First-principles data

crystal; space group; system; expt.; functional; volume [Å³ per atom]
Zn2HgCdS2Se2; P3m1; 3 + 3 superlattice; -; Stillinger-Weber (force field); 23.9
SnGeSeTe; Pm; -; -; rVV10; 29.7
rock-salt strontium sulphide; Fm-3m; -; volume 27.14 Å³/atom (diffraction); PET-MAD-S 1.6+D3(BJ) (machine-learned potential); 27.2
PtMnTeSe; Pma2; 2 + 2 superlattice; -; PET-OMat-S (machine-learned potential); 20.6
In6N2P2SbAs; P3m1; 1 + 1 superlattice; -; PBE; 24.6
K2Cu2MnCdS4; P-4m2; 2 + 2 superlattice; -; MACE-MPA-0 (machine-learned potential); 22.5
Hf2GeSiO8; I-4; -; -; r2SCAN; 9.9
CdMg2As2; P-4m2; -; -; PW91; 22.1
Ti4CN3; Cmmm; -; -; MACE-MPA-0 (machine-learned potential); 9.6
Mg3Sb2As2P2; Cmm2; 1 + 1 superlattice; -; PET-OMAD-S (machine-learned potential); 26.3
Ni2RuPdGe2Si2; Pm; 2 + 2 superlattice; -; PBE; 14.0
Ba6PNBi2; P-6m2; 2 + 2 superlattice; -; PBE+D4; 38.4
SnHfLaKO6; P4mm; 1 + 1 superlattice; -; PBEsol; 13.5
Li2Rb2SeS; P4mm; 1 + 1 superlattice; -; PET-OMat-S (machine-learned potential); 25.7
GaAlV2Sc2As2; P21; 2 + 2 superlattice; -; PBEsol; 16.2
YLaGd2O6; P3m1; 2 + 2 superlattice; -; SevenNet-l3i5 (machine-learned potential); 14.9
Cd2ZnSe2Te; Imm2; -; -; PBE; 29.7
Mg2TeSe; P4/mmm; 3 + 3 superlattice; -; SevenNet-l3i5 (machine-learned potential); 23.9
GeSiO4; Pmn21; -; -; MACE-MPA-0+D3(BJ) (machine-learned potential); 8.7
Al4SbAs3; P3m1; -; -; GFN1-xTB (tight binding); 22.5
Al2GaInP4; R3m; 1 + 1 superlattice; -; GFN1-xTB (tight binding); 22.7
Al2B2N2AsP; P3m1; 1 + 1 superlattice; -; MACE-MPA-0 (machine-learned potential); 12.2
Nb2Ti5Hf5; Pc; 2 + 2 superlattice; -; PET-OMAD-S (machine-learned potential); 18.9
SnCaF2I2; P4mm; -; -; rev-vdW-DF2; 24.8